Calculated properties

## orthorhombic ordered Ga₀.₄Al₀.₆N (Imm2), Cd substituting for Al (site 2 of 2), 1 out of 15
DFT (r2SCAN) results
substitutional energy: 6.21 eV

## monoclinic ordered GeS₁.₅Se₀.₅ (Cm)
rVV10 results
formation enthalpy: -0.32 eV/atom

## hexagonal Cu₄Si₂Ti₃ (P6̄2m), (101̄0) surface, 20.9 Å slab
DFT (LDA) results
density of states within about 0.2 eV of the Fermi energy: 0.551 states/eV per atom

## orthorhombic Ga₂NP (Pmc2₁), (1 1 0) surface, 6.1 Å slab
DFT (LDA) results
electron affinity: 4.02 eV

## tetragonal SnTiZr (I4/mmm), (1 0 0) surface, 4.0 Å slab
DFT (r2SCAN) results
remark: doubtful
largest atomic spin magnetic moment: 1.128 μ_B

## tetragonal Cu₂MnS₄Si (I4̄2m), (1 0 0) surface, 5.3 Å slab
HISS results
theoretical bandgap energy: 3.47 eV

## AuCuIn, slab cut parallel to the (001) plane, slab thickness of about 14 Å, indexed in the ordered cell, In atoms nearest the surface replaced with Pd
DFT (r2SCAN) results
remark: doubtful
density of states within about 0.2 eV of the Fermi energy: 0.416 states/eV per atom

## Nb8Pd, (001) film, about 14 Å thick ({110} on the underlying cubic axes), with Zr for the outermost Nb
DFT (r2SCAN) results
electron work function: 4.37 eV

## monoclinic AgLi₅S₆Se₂V₂ (Cm)
hybrid DFT (HSE06) results
remark: doubtful: it includes the strain energy of another functional's geometry
formation enthalpy: -1.08 eV/atom

## Pd2Ag5 (C2/m), neutral Pd vacancy, 28-atom cell
MS1 results
density of states within about 0.4 eV of the Fermi energy: 0.288 states/eV per atom

## triclinic As₃In₅PSb (P1)
r²SCAN-L results
remark: doubtful: it includes the strain energy of another functional's geometry
enthalpy of mixing ΔH_mix from the I4̄ end members In₅As₄Sb and In₅P₄Sb: 0.804 meV/atom

## As₂BaIrRu, slab cut parallel to the (100) plane, ca. 8 Å thick, outermost ruthenium exchanged for copper
DFT-PBEsol results
electron work function: 3.57 eV

## m-lanthanum niobate
hybrid DFT (HSE06) results
theoretical max. energy gap near E_F: 5.699 eV
theoretical energy separation between the highest filled and lowest empty states: 5.699 eV
expt.: optical gap 4.35 eV (from a fit that allows for excitons, at an unstated temperature, by diffuse reflectance, on a powder)

## cubic AsSe₃Y₄ (Pm3̄m), Cl substituting for Se, 1 out of 12
hybrid DFT (HSE06) results
substitutional energy: 1.58 eV

## monoclinic CdSSe₅Zn₅ (Cm), neutral Zn vacancy (site 5 of 5), 36 atoms per supercell
DFT-PBEsol results
remark: doubtful
total spin moment per cell: 0.224 μ_B
largest atomic spin magnetic moment: 0.033 μ_B

## tetragonal BaGa₂Pt₂ (P4/nmm), neutral Pt vacancy (5-fold site), 30 atoms per supercell
r²SCAN+SOC results
density of states within about 0.4 eV of the Fermi energy: 0.499 states/eV per atom